Mn2Fe5Pt3 [P2/m], in the unit cell of Mn2Fe5Ni3 by DFT (PBEsol) (remark: doubtful) -> net spin moment 0.47 μB/atom
HfTiVTe6 [P3m1], +1.6% (0001) biaxial strain by r2SCAN+D3(BJ) -> net spin moment 0.15 μB/atom
NiZn [Pm-3m], on the lattice of NiNb by HISS -> net spin moment 0.23 μB/atom
MnRhNiGa [Pmmm] by hybrid DFT (HSE06) -> net spin moment 1.23 μB/atom
Co2Pd6Ni [Fmmm], -0.75% (001) biaxial strain by DFT (PBEsol) -> net spin moment 0.75 μB/atom
MnRhCoGe [F-43m] by PBEsol+SOC -> net spin moment 1.25 μB/atom [lab value: saturation moment per atom = 1.225 μB (LiMgPdSn-type (Y-type) cubic Heusler, 5 K, vibrating sample magnetometry up to 50 kOe)]
CrPt4PdP [P4/mmm] by r2SCAN+rVV10 -> net spin moment 0.49 μB/atom
Zr2Mo2CrC5 [R3m] by DFT (PBEsol) -> net spin moment 0.17 μB/atom
Ca2VO4 [I4/mmm] by DFT (r2SCAN) -> net spin moment 0.14 μB/atom
rosiaite-type NiSb2O6, at a pressure of 3 GPa by hybrid DFT (HSE06) -> net spin moment 0.22 μB/atom
WIrNi2 [I4/mmm], on the lattice of WCoNi2 by DFT (PBEsol) -> net spin moment 0.00 μB/atom
Pd3RhNi [Cm] by DFT (PBEsol) -> net spin moment 0.47 μB/atom
Hf2SnV2Se10 [P-3m1] by PBEsol+SOC -> net spin moment 0.15 μB/atom
CoPtPdNi [P2/m] by DFT (r2SCAN) -> net spin moment 0.86 μB/atom
Co2Mn [I4/mcm] by DFT (PBEsol) -> net spin moment 0.84 μB/atom
NbTa2Fe3 [P4/mmm] by hybrid DFT (HSE06) -> net spin moment 0.63 μB/atom